Simulation summary

PBE+U gives Gd4HfSb9 (P4/n) a maximum site-projected spin moment of 6.930 Bohr magnetons.

DFT-r2SCAN predicts that Li3Ni2O2F3 (I4/mmm) has a maximum site-projected spin moment of 1.610 Bohr magnetons.

rSCAN gives VAl3O6 (R3) (-3% (0001) biaxial strain) a maximum site-projected spin moment of 1.826 Bohr magnetons.

PBE+U predicts that Bi2SbFe3O9 (C2/m) has a maximum site-projected spin moment of 4.240 Bohr magnetons.

DFT (LDA) gives divanadium pentasulfide (Cmmm) (P = 0.5 GPa) a maximum site-projected spin moment of 0.073 Bohr magnetons.

When unstrained FeAs (MnP type, Pnma) is measured, the ordered moment is 0.5 μB (for Fe, double-helical magnetic order). DFT-PBE gives MnP-type iron monoarsenide (Pnma) (-1.5% (100) biaxial strain) a maximum site-projected spin moment of 1.145 Bohr magnetons.

DFT-PBEsol predicts that Li2FeP2S6 (P312) has a maximum site-projected spin moment of 3.292 Bohr magnetons.

PBE+U predicts that KAgV2O6 (C2/c) has a maximum site-projected spin moment of 0.000 Bohr magnetons.

DFT-HSE06 gives Ba2TiMnO6 (P4/mmm) (remark: not the ground state) a maximum site-projected spin moment of 2.679 Bohr magnetons.

PBE+U predicts that NiIn2F8 (P21/c) has a maximum site-projected spin moment of 1.850 Bohr magnetons.

DFT-r2SCAN gives FeMn2Pb2O8 (P21/m) a maximum site-projected spin moment of 3.560 Bohr magnetons.

LAK gives SbFeO3 (R3m) a maximum site-projected spin moment of 4.215 Bohr magnetons.

r2SCAN+rVV10 predicts that CeAl4 (I4/mmm) has a maximum site-projected spin moment of 0.886 Bohr magnetons.

HSEsol predicts that Pb2HfRuO6 (P4/mmm) (remark: doubtful) has a maximum site-projected spin moment of 1.233 Bohr magnetons.

As measured, H2NiO2 (P-3m1) has an ordered moment of 2 μB (beta, brucite type, powder, for Ni, neutron diffraction). vdW-DF-C09 predicts that H2NiO2 (P-3m1) has a maximum site-projected spin moment of 1.581 Bohr magnetons.

DFT-PBE gives LaMn2NiIn6 (Pmmn) a maximum site-projected spin moment of 2.980 Bohr magnetons.